Computed values

Calculations on wurtzite-stannite Cu₂ZnSiS₄ with DFT-r2SCAN yield an a-axis length of 7.314 Å, a unit-cell parameter b of 6.406 Å and a length of lattice vector c of 6.115 Å. Measurements on it find a = 7.437, b = 6.4, c = 6.139 Å (296 K, diffraction, on the paper's own axes). Calculations on antifluorite Mg2Ge [Fm-3m] with DFT-r2SCAN yield a compression modulus of 56 GPa. In the lab, it shows a bulk modulus of 54.6 GPa (single crystal, from measured single-crystal elastic constants). With HSEsol, we obtain for cubic cobalt sulfide CoS₂ [Pa-3] a compression modulus of 104 GPa. As measured, it has a bulk modulus of 118.3 GPa (cattierite, single crystal, isothermal, linear P-V fit to 3.6 GPa, static compression). Calculations on tetragonal strontium iron arsenide SrFe₂As₂ [I4/mmm] with DFT-r2SCAN (remark: without LO-TO splitting) yield an ω_max(Γ) of 256 cm^-1. Experiment gives it a highest zone-centre phonon of 264 cm⁻¹ (tetragonal ThCr2Si2 type, 300 K, polarized Raman scattering). Calculations on FeB-type LaSi [Pnma] with HSEsol yield an a-axis length of 8.394 Å, a unit-cell parameter b of 3.971 Å and a length of lattice vector c of 6.012 Å. When it is measured, a = 8.38, b = 3.99, c = 6.02 Å (diffraction, on the paper's own axes). With rev-vdW-DF2, we obtain for ureyite (NaCrSi₂O₆) an a-axis length of 9.639 Å, a unit-cell parameter b of 8.717 Å, a length of lattice vector c of 5.287 Å and a lattice parameter β of 107.35 deg. In the lab, it shows a = 9.579, b = 8.722, c = 5.267 Å (single crystal, 297 K, single-crystal X-ray diffraction, on the paper's own axes). Calculations on BaHo2CuO5 [Pnma] with r²SCAN, with PBEsol+U's ε∞ yield a static dielectric constant ε0 of 18.1. Measurements on it find a static permittivity of 15.3 (at 10.48 GHz). With optB88-vdW, we obtain for Cs2HgSn3Se8 [P212121] a heat of formation of -0.61 eV atom⁻¹. Calculations on scheelite LiLuF₄ with vdW-DF3-opt2 yield an average volume per atom of 11.6 Å³/atom. Calculations on diamond cubic Si [Fd-3m] with DFT (LDA) yield a stiffness matrix element C33 of 161 GPa, a stiffness matrix element C44 of 75.4 GPa and a stiffness matrix element C66 of 75.4 GPa. Measurements on it find a C33 of 166.1 GPa (single crystal, sample axes, axes 1 and 2 not cube axes, laser ultrasonics group velocity) and a C44 of 79.6 GPa (diamond, single crystal, pure). Calculations on L12 PdCu₃ [Pm-3m] with BLYP yield an a-axis length of 3.796 Å. Measurements on it find a = 3.722 Å (L1_2). Calculations on Ce2O3 [P-3m1] with rev-vdW-DF2 yield an average volume per atom of 15.2 Å³/atom. When Ce2O3 (P321) is measured, the volume is 15.80 Å³/atom (diffraction).